First-principles data

| formula | symmetry | case | measured | method | remark | result |
|---|---|---|---|---|---|---|
| SiGeP$_2$O | P2$_1$, monoclinic | ε$_{biax}$ = +1% in the (010) plane | - | HSE06@PBE | - | calculated smallest direct gap 2.295 eV |
| MnFeTi2O6 | R3 | - | - | HSE06 | - | net moment 0.10 μB/atom |
| Sn$_5$Ge$_5$Si$_6$ | Cm, monoclinic | ε$_{biax}$ = +0.75% in the (001) plane | - | PBEsol | - | volume 25.3 Å³/atom |
| TiAl$_2$ | Cmmm, orthorhombic | ε$_{biax}$ = -1.5% in the (001) plane | - | PBEsol | - | density of states within about 0.2 eV of the Fermi level 0.416 states/eV per atom; energy relative to the unstrained cell 5.435 meV/atom; mean in-plane stress, positive in tension -3.646 GPa |
| Sc$_2$TaNbO$_8$ | Pnc2, orthorhombic | - | - | MACE-MPA-0 (machine-learned potential) | - | volume 11.9 Å³/atom |
| ScLaTiAlO$_6$ | R3, rhombohedral | - | - | SevenNet-l3i5 (machine-learned potential) | - | volume 11.7 Å³/atom |
| K2MgGeO4 | F-43m | on the lattice of K2MgSnO4 | - | PBEsol | - | calculated band gap 1.83 eV |
| Cd$_2$SeTe | P3m1, trigonal | - | - | bond-order (force field) | - | lowest optical phonon at the zone centre (negative if imaginary) 55.91 cm⁻¹ |
| BePd | Pm$\bar{3}$m, cubic | with the lattice vectors of BeCo | - | r2SCAN | - | density of states within about 0.2 eV of the Fermi level 0.256 states/eV per atom; mean Fermi velocity 7.111 10⁵ m/s |
| Cs$_2$Se$_3$ | Cmc2$_1$, orthorhombic | - | - | LDA | - | hole mass (harmonic mean over directions) 1.206 m_e |
| CdS | P63mc | - | CdS (greenockite, hexagonal, P63mc): density 4.82 g/cm³ | PBE | - | density 4.609 g/cm³; mean distance to the nearest neighbour 2.566 Å; lattice constant a 4.192 Å; lattice constant c 34.20 Å; mean distance from the Cd site to its 4 nearest neighbours 2.566 Å |
| ScNbSi2 | Pmn21 | -2.4% biaxial strain in the (010) plane | - | PET-MAD-S 1.6 (machine-learned potential) | without LO-TO splitting | top optical phonon 456 cm-1 |
| K2NaAsCl6 | Fm-3m | - | - | r²SCAN+D3(BJ) | - | mean electron mass 0.55 m_e |
| LiCuBr$_2$ | - | sheet, uniaxial strain of +0.5% in the sheet plane, transverse to the shortest primitive vector | - | HSE06+D3(BJ) | doubtful: the reference from which the result counts may be unsound | ionization energy 6.76 eV |
| wurtzite ZnS | P63mc | +0.75% biaxial strain in the (10-10) plane | unstrained ZnS (P63mc): electron mass 0.28 m_e (experimental value quoted from Madelung's 1992 compilation) | PBEsol+D3 | - | mean electron mass 0.17 m_e |
| GeBi$_2$Te$_4$ | R3m, rhombohedral | ε$_{biax}$ = +3% in the (0001) plane | unstrained GeBi2Te4 (R-3m): volume 29.61 Å³/atom (diffraction) | r²SCAN+rVV10 | - | volume 33.4 Å³/atom |